{"compound": "ordered Zr0.5Ti0.5Cu", "space_group": "Cm", "system": "+1% uniaxial strain parallel to [001]", "method": "MACE-MPA-0 (machine-learned potential)", "volume [Å^3/atom]": 16.1}
{"compound": "AgAuNi2", "space_group": "Pmm2", "system": "-1% uniaxial strain parallel to [100]", "method": "EAM (force field)", "volume [Å^3/atom]": 14.4}
{"compound": "V2O5", "space_group": "I4/mmm", "experiment": "V2O5 (Pmmn): volume 12.91 Å³/atom (diffraction)", "method": "MACE-MPA-0 (machine-learned potential)", "volume [Å^3/atom]": 16.0}
{"compound": "HfZrN2", "space_group": "C2/m", "system": "R-3m order", "method": "DFT-r2SCAN", "volume [Å^3/atom]": 11.8}
{"compound": "PbSiP2", "space_group": "P3m1", "method": "DFT-PBEsol", "volume [Å^3/atom]": 26.1}
{"compound": "VHfCa2O6", "space_group": "P4/mmm", "method": "DFT-PBEsol", "volume [Å^3/atom]": 12.2}
{"compound": "Tl2SnTe3", "space_group": "C2/m", "system": "+1.2% biaxial strain in the (001) plane", "method": "DFT (LDA)", "volume [Å^3/atom]": 33.6}
{"compound": "NbTa2N3", "space_group": "Imm2", "system": "Imm2 atomic arrangement with 42% mixed pairs", "method": "DFT-PBEsol", "volume [Å^3/atom]": 10.7}